DFT results

Heusler TiCo2Al (space group Fm-3m)
functional: PBEsol+SOC
density of states within about 0.2 eV of the Fermi energy: 0.492 states/eV per atom
maximum spin magnetic moment on a single atom: 0.573 Bohr magnetons
maximum on-site orbital magnetic moment (absolute value): 0.015 Bohr magnetons
experiment: ordered moment = 0.35 μB (for Co)

PdCu2Sn2 (space group P-6m2), (11-20) surface plane, 4.4 Å thick layer
functional: HSE06 hybrid DFT
density of states within about 0.2 eV of the Fermi energy: 0.308 states/eV per atom

Ta3WMo8 (space group Immm), (001) surface plane, 14.3 Å thick layer
functional: SCAN+rVV10
density of states within about 0.2 eV of the Fermi energy: 0.655 states/eV per atom

TaNbCN (space group P3m1), (11-20) surface plane, 7.4 Å thick layer
functional: rev-vdW-DF2
density of states within about 0.2 eV of the Fermi energy: 0.630 states/eV per atom

PdAu8, (110)-oriented slab, approx. thickness: 12 Å, orientation: {100} (parent cubic basis), substitution: Cu for outermost Au
functional: r2SCAN meta-GGA
remark: doubtful
density of states within about 0.2 eV of the Fermi energy: 0.234 states/eV per atom

Au4Zn (space group R-3m)
functional: r2SCAN+SOC
density of states within about 0.2 eV of the Fermi energy: 0.289 states/eV per atom

Rh2CoAl (space group P3m1), (11-20) surface plane, 4.0 Å thick layer
functional: HSE06 hybrid DFT
density of states within about 0.2 eV of the Fermi energy: 0.354 states/eV per atom
electron spin polarization in an energy window around EF: -11.89 %
maximum spin magnetic moment on a single atom: 2.125 Bohr magnetons

LaRhGe (space group C2/m), (001) surface plane, 15.6 Å thick layer
functional: HSE06 hybrid DFT
density of states within about 0.2 eV of the Fermi energy: 0.385 states/eV per atom

MnRh5In4 (space group P4/mmm), (110) surface, 8.9 Å film
functional: HSE06 hybrid DFT
density of states within about 0.2 eV of the Fermi energy: 0.371 states/eV per atom
electron spin polarization in an energy window around EF: -17.01 %
maximum spin magnetic moment on a single atom: 4.347 Bohr magnetons

W3RuIr2 (space group P4/mmm)
functional: r2SCAN+SOC
density of states within about 0.2 eV of the Fermi energy: 0.615 states/eV per atom

Co5Ni2, (001)-oriented slab, approx. thickness: 11 Å, orientation: {210} (parent cubic basis), substitution: Ru for outermost Co
functional: SOGGA
density of states within about 0.2 eV of the Fermi energy: 1.164 states/eV per atom
electron spin polarization in an energy window around EF: -32.68 %
maximum spin magnetic moment on a single atom: 1.689 Bohr magnetons

Fe2Pd6Cu (space group Fmmm), (010) surface plane, 10.9 Å thick layer
functional: DFT (PBEsol)
density of states within about 0.2 eV of the Fermi energy: 0.835 states/eV per atom
electron spin polarization in an energy window around EF: -54.03 %
maximum spin magnetic moment on a single atom: 3.240 Bohr magnetons

BaPb3 (space group R-3m), (0001) surface plane, 5.7 Å thick layer
functional: r2SCAN meta-GGA
remark: doubtful
density of states within about 0.2 eV of the Fermi energy: 0.492 states/eV per atom

Ir2Co5 (space group R-3m), (11-20) surface plane, 3.9 Å thick layer
functional: r2SCAN meta-GGA
density of states within about 0.2 eV of the Fermi energy: 1.077 states/eV per atom
electron spin polarization in an energy window around EF: -64.30 %
maximum spin magnetic moment on a single atom: 2.096 Bohr magnetons

CaAu2AgAl2 (space group P-3m1), (11-20) surface plane, 11.1 Å thick layer
functional: DFT (PBEsol)
density of states within about 0.2 eV of the Fermi energy: 0.402 states/eV per atom

PdFeOTe (space group P4/nmm)
functional: r2SCAN meta-GGA
remark: doubtful: it relaxed to a cell whose proportions differ from the given one's by over 8%
density of states within about 0.2 eV of the Fermi energy: 0.431 states/eV per atom
electron spin polarization in an energy window around EF: -22.60 %
maximum spin magnetic moment on a single atom: 3.718 Bohr magnetons